Computed values

At the revPBE0 level, K2UO4 (Cmmm) shows a volume per atom of 22.1 A^3/atom. Experiment gives K2UO4 (I4/mmm) a volume of 17.62 Å³/atom (diffraction). At the DFT (PBEsol) level, Bi2YS4Cl (C2/m) shows a volume per atom of 23.5 A^3/atom. At the OFR2 level, Zr2Si (I4/mmm) shows a volume per atom of 19.2 A^3/atom. Measurements on Zr2Si (I4/mcm) find a volume of 19.29 Å³/atom (diffraction). According to GFN1-xTB (tight binding), Ga5AlP2As4 (Pmm2) has a volume per atom of 23.1 A^3/atom. According to HSE06+D3, Bi2OS2 (P4/nmm) has a volume per atom of 21.6 A^3/atom. At the PET-OMat-S (machine-learned potential) level, Cs2LiNF6 (Fm-3m) shows a volume per atom of 15.7 A^3/atom. At the PET-OMat-S (machine-learned potential) level, MnFe3Al2 (Cmmm) (at 4 gigapascals) shows a volume per atom of 11.2 A^3/atom. At the DFT (r2SCAN) level, Ni2Se3 (P21/m) shows a volume per atom of 17.5 A^3/atom. At the DFT (r2SCAN) level, La4CuO7 (C2/m) (uniaxial [100] strain of -0.8%) shows a volume per atom of 15.1 A^3/atom. At the DFT (r2SCAN) level, La4Ni6Pt2SiGe7 (I-42m) shows a volume per atom of 17.4 A^3/atom. At the MACE-MPA-0 (machine-learned potential) level, Sn2Cd2S3Se (Pmm2) shows a volume per atom of 30.7 A^3/atom. At the PBEsol+D3 level, CsKZn2Sb2 (P-3m1) shows a volume per atom of 32.2 A^3/atom. According to DFT (r2SCAN), NbV4Pd5 (P4/mmm) has a volume per atom of 14.4 A^3/atom. At the optB86b-vdW level, auricupride (Cu3Au) shows a volume per atom of 13.2 A^3/atom. As measured, it has a volume of 13.08 Å³/atom (diffraction). At the PET-MAD-S 1.6+D3(BJ) (machine-learned potential) level, C22H14N2 (P2_1/c) (at 3 gigapascals) shows a volume per atom of 8.0 A^3/atom. Measurements on C22H14N2 (P21/c) at ambient pressure find a volume of 9.59 Å³/atom (293 K, diffraction). According to r2SCAN+rVV10, Nb4Ni3 (P6/mmm) has a volume per atom of 14.5 A^3/atom. According to DFT (PBEsol), FeNi6Ge (P4/mmm) (uniaxial [001] strain of +1.6%) has a volume per atom of 10.9 A^3/atom. At the PET-OMat-S (machine-learned potential) level, MnPd2Ni6 (C2/m) shows a volume per atom of 12.1 A^3/atom. According to DFT (r2SCAN), Ca2AgPt3 (R-3m) has a volume per atom of 19.2 A^3/atom. According to hybrid DFT (HSE06), BaAg2 (P6/mmm) has a volume per atom of 30.6 A^3/atom. Experimentally, BaAg2 (Imma) has a volume of 27.99 Å³/atom (293 K, diffraction). At the PET-OMat-S (machine-learned potential) level, Ta7Ge (Pm-3) shows a volume per atom of 18.1 A^3/atom. According to DFT (r2SCAN), InAg2Sn4 (C2/m) has a volume per atom of 25.2 A^3/atom. At the MACE-MPA-0 (machine-learned potential) level, Rb6Bi2SC4O16 (Fd-3) shows a volume per atom of 17.9 A^3/atom. According to DFT (PBEsol), Mn3N2 (I4/mmm) ((001) plane strained biaxially by +2%) (remark: not the ground state) has a volume per atom of 9.5 A^3/atom. At the DFT (PBEsol) level, Ti2V2C3 (R3m) (at 3 GPa) shows a volume per atom of 10.2 A^3/atom. At the GFN1-xTB (tight binding) level, B2AsP (P-4m2) shows a volume per atom of 12.5 A^3/atom. At the EAM (force field) level, Au2Al (C2/c) shows a volume per atom of 17.1 A^3/atom. According to DFT (PBEsol), AsAuF6 (Fm-3m) has a volume per atom of 18.5 A^3/atom. At the rVV10 level, C28H16N2 (C2/c) (remark: doubtful: the cell isn't fully relaxed) shows a volume per atom of 10.0 A^3/atom. As measured, it has a volume of 10.38 Å³/atom (190 K, diffraction). At the OFR2 level, Mo3Rh4Ni (Cmm2) shows a volume per atom of 13.9 A^3/atom. According to DFT (PBEsol), Nb5Se4 (I4/m) (uniaxial [100] strain of +0.75%) has a volume per atom of 18.4 A^3/atom. According to DFT (r2SCAN), Ga3B2As5 (Imm2) has a volume per atom of 18.8 A^3/atom.